First-principles data

r2SCAN meta-GGA predicts that CoNi2Ga in P4/mmm, No. 123 ((001) in-plane biaxial strain of -1%) has a net moment of 0.55 μB per atom.
rev-vdW-DF2 predicts that NiGa2S4 in C2/m (-1.5% biaxial strain in the (001) plane) has a net moment of 0.00 μB per atom.
AK13 gives Ba6Ni5O15 in R32 (-1% biaxial strain in the (10-10) plane) a net moment of 0.08 μB per atom.
HSE06 hybrid DFT predicts that Na2AuCoO4 in Pm, No. 6 (at p = 6 GPa) has a net moment of 0.00 μB per atom.
Measurements on Ba3CoNb2O9 (P-3m1) find a saturation moment per atom of 0.14 μB (powder, in a saturating field, 0.64 K, high-field VSM). r2SCAN meta-GGA gives Ba3CoNb2O9 in P-3m1 a net moment of 0.20 μB per atom.
r2SCAN meta-GGA gives RuCo5 in Cmmm a net moment of 1.73 μB per atom.
DFT (PBEsol) gives Y2Co5P2 in P4/mmm, No. 123 ((001) in-plane biaxial strain of -1.5%) a net moment of 0.04 μB per atom.
LAK predicts that Pd3FePt4 in P4/mmm, No. 123 (lattice fixed to that of Mn3FePt4) has a net moment of 0.79 μB per atom.
mTASK gives WCo8 in I4/mmm, No. 139 a net moment of 1.61 μB per atom.
When USbTe (P4/nmm) is measured, the saturation moment per atom is 0.6433 μB (2 K, vibrating-sample magnetometry). DFT-LDA predicts that USbTe in I4/mmm, No. 139 has a net moment of 0.78 μB per atom.
r2SCAN meta-GGA predicts that Mn2Au3 in I4/mmm, No. 139 has a net moment of 1.72 μB per atom.
MS-PBEl gives Ca2IrPtO6 in P-3m1, No. 164 (lattice fixed to that of Ba2IrPtO6) a net moment of 0.09 μB per atom.
rev-vdW-DF2 predicts that CuF3 in C2/m, No. 12 ([010], [001] shear strain component = +3%) has a net moment of 0.50 μB per atom.
r2SCAN meta-GGA predicts that Zr4WMn5 in P4/mmm (on the lattice of Ti4WMn5) has a net moment of 0.13 μB per atom.
DFT (PBEsol) predicts that Li2BaCrO4 in I-42m (spins parallel) has a net moment of 0.25 μB per atom.
DFT (PBEsol) predicts that V8CrFe3 in C2/m, No. 12 (lattice fixed to that of V8CrW3) has a net moment of 0.15 μB per atom.